First-principles data

scheelite-type calcium molybdenum oxide (space group I4_1/a) / r2SCAN+U / volume 12.9 Å³ per atom [experiment: volume = 12.99 Å³/atom (298 K, diffraction)]
MgNiF6 (space group R-3) / r2SCAN+U / volume 11.0 Å³ per atom
Tl4Cs2SbF9 (space group Cm) / r2SCAN+rVV10 / volume 20.7 Å³ per atom
Ta2Cu5S8 (space group I-4m2) / r2SCAN+rVV10 / volume 19.3 Å³ per atom
AlEu2SiO6 (space group I4/mmm) / DFT-r2SCAN / volume 10.1 Å³ per atom
RbAsCl4 (space group P-1) / r2SCAN+rVV10 / volume 29.8 Å³ per atom
ZnCu3PtGd (space group P-6m2) / DFT-r2SCAN / volume 15.8 Å³ per atom
Li4SrP2 (space group R-3m) / r2SCAN+rVV10 / volume 17.6 Å³ per atom
NiMg2F6 (space group P-31m) / r2SCAN+U / volume 10.7 Å³ per atom
ZrMn2Si2 (space group I4/mmm) / DFT-r2SCAN / volume 14.5 Å³ per atom
Pt2LuGe2 (space group P4/nmm) / DFT-r2SCAN / volume 17.9 Å³ per atom
sodium hydrogen fluoride (space group Pnma), NM calculation / DFT-PBE / volume 17.3 Å³ per atom [experiment: NaHF2 (R-3m): volume = 11.98 Å³/atom (diffraction)]
ThFeI5Cl (space group P1) / r2SCAN+U / volume 43.6 Å³ per atom
B2 rhodium aluminide / DFT-PBE / volume 13.5 Å³ per atom
dilithium iron disulfide (space group Pc) / DFT-r2SCAN / volume 17.4 Å³ per atom
HSF (space group P21) / r2SCAN+D4 / volume 12.3 Å³ per atom